Computed values

Task: estimate the PET-OMat-S (machine-learned potential) result for Li3Au5 [#156].
Answer: lowest optical phonon at the zone centre (negative if imaginary) 16.69 cm⁻¹

Task: estimate the MACE-MPA-0 (machine-learned potential) result for Al3P2Sb [#44].
Answer: bulk modulus 80 GPa

Q: What does PBE give for rutile SnO2 [P42/mnm]?
A: The formation energy is -1.50 eV/atom.
Measurements on it find a formation enthalpy of -576.9 kJ/mol (rutile).

Q: What does MACE-MPA-0 (machine-learned potential) give for NaTiSi2O6 [#15]?
A: The volume is 11.4 Å³/atom.
In experiments on it, the volume is 10.91 Å³/atom (diffraction).

Task: estimate the LDA result for Fe4AsPCl2 [P4mm] (no spin).
Answer: density of states within about 0.4 eV of the Fermi level 0.794 states/eV per atom

Task: estimate the PET-MAD-S 1.6 (machine-learned potential) result for LaCuOS [#129] (uniaxially strained by +1.5% along [110]).
Answer: volume 16.8 Å³/atom
When unstrained LaCuOS (P4/nmm) is measured, the volume is 17.00 Å³/atom (diffraction).

Task: estimate the GFN1-xTB (tight binding) result for Co3Ni2Si10 [#12] (uniaxially strained by -3% along [100]).
Answer: volume 13.9 Å³/atom

Q: What does PBE give for TiSiN2O [#9]?
A: The shear modulus (Hill average) is 45.67 GPa, the Young's modulus (Hill average) is 120.6 GPa, the Poisson's ratio (Hill average) is 0.321, the longitudinal speed of sound in a polycrystal is 7.909 km/s and the transverse speed of sound in a polycrystal is 4.062 km/s.

Task: estimate the PBE result for Mg2ZnO3 [#164] (remark: without LO-TO splitting).
Answer: highest zone-center phonon 600 cm-1

Q: What does MACE-MPA-0 (machine-learned potential) give for InSc3N4 [#187]?
A: The volume is 13.8 Å³/atom.

Q: What does r²SCAN give for RuCoSi4 [P4/mmm] (remark: doubtful: it includes the strain energy of another functional's geometry)?
A: The formation energy is -0.34 eV/atom.

Q: What does PBE give for face-centered cubic Ta?
A: The volume is 18.8 Å³/atom.
When Ta (P-421m) is measured, the volume is 18.41 Å³/atom (diffraction).

Q: What does HSE06@PBE give for Ga2BP3 [Imm2] (+3% biaxial strain in the (001) plane)?
A: The calculated smallest direct gap is 1.879 eV.

Task: estimate the PBE+D3(BJ) result for Sn2GeTe3S2Se [#156] (at the lattice parameters of Sn2PtTe3S2Se).
Answer: density of states at the Fermi level 0.492 states/eV per atom

Q: What does GFN1-xTB (tight binding) give for Al2PAs [P-4m2]?
A: The shear modulus (Hill average) is 33.45 GPa, the Young's modulus (Hill average) is 86.40 GPa, the elastic constant C11 is 122.2 GPa, the elastic constant C12 is 31.47 GPa, the elastic constant C13 is 54.09 GPa and the elastic constant C33 is 97.70 GPa.

Q: What does PBE give for InAlO3 [#12] (pressure: 6 GPa)?
A: The volume is 11.7 Å³/atom.

Task: estimate the PBE+D3(BJ) result for LiInO2 [#166] (uniaxially strained by -1.5% along [0001]).
Answer: volume 11.0 Å³/atom

Q: What does GFN1-xTB (tight binding) give for Bi2Te3 [#166] (+0.75% biaxial strain parallel to (0001))?
A: The energy relative to the unstrained cell is 0.459 meV/atom and the mean in-plane stress, positive in tension is 0.306 GPa.

Q: What does PBEsol give for HfAu2 [#139]?
A: The density is 17.75 g/cm³, the mean distance to the nearest neighbour is 2.869 Å, the lattice constant a is 3.518 Å, the lattice constant c is 8.657 Å and the mean distance from the Hf site to its 10 nearest neighbours is 2.879 Å.
In the lab, HfAu2 (I4/mmm) shows a = 3.52 Å (MoSi2 type).

Task: estimate the revTPSS result for Pt3PdGe2Si2 [Pm] (at 8 GPa).
Answer: density of states within about 0.2 eV of the Fermi level 0.244 states/eV per atom

Q: What does rVV10 give for HfSTe [P3m1]?
A: The volume is 27.0 Å³/atom.

Q: What does PBEsol give for HfSiO4 [P2] (-0.75% uniaxial strain along [010])?
A: The calculated smallest direct gap is 4.729 eV.

Task: estimate the MACE-MPA-0 (machine-learned potential) result for L12 NbZn3 [#221].
Answer: bulk modulus 168 GPa

Q: What does r²SCAN give for InAsO4 [#152] (remark: doubtful)?
A: The hole mass (harmonic mean over directions) is 5.980 m_e.

Task: estimate the rSCAN result for TaNbN2 [#12] (-3% biaxial strain parallel to (001)).
Answer: density of states within about 0.2 eV of the Fermi level 0.153 states/eV per atom

Task: estimate the PBEsol result for Fe7Ni [#229].
Answer: magnetic moment 2.34 μB/atom

Q: What does PBEsol give for BiS2 [#12] (uniaxially strained by -1.6% along [100])?
A: The longest distance from S to its first shell of neighbours is 2.810 Å and the mean transverse strain is 0.619 %.

Q: What does PBE+D3(BJ) give for WNbS3Te [#156] (remark: without LO-TO splitting)?
A: The highest zone-center phonon is 419 cm-1.

Task: estimate the LDA result for Fe3Co2Ni [#164].
Answer: density of states within about 0.2 eV of the Fermi level 1.242 states/eV per atom, spin polarisation near the Fermi level -75.37 % and largest spin moment on one atom 2.515 μB

Task: estimate the r²SCAN result for YScGa2N4 [#8].
Answer: volume 11.6 Å³/atom

Q: What does SevenNet-0 (machine-learned potential) give for PtNi3Ga4 [#65] (remark: doubtful: it relaxed to a cell whose proportions differ from the given one's by over 8%; without LO-TO splitting)?
A: The highest zone-center phonon is 231 cm-1.

Task: estimate the PBEsol result for HfTiGe2Si2 [#22].
Answer: density of states within about 0.2 eV of the Fermi level 0.341 states/eV per atom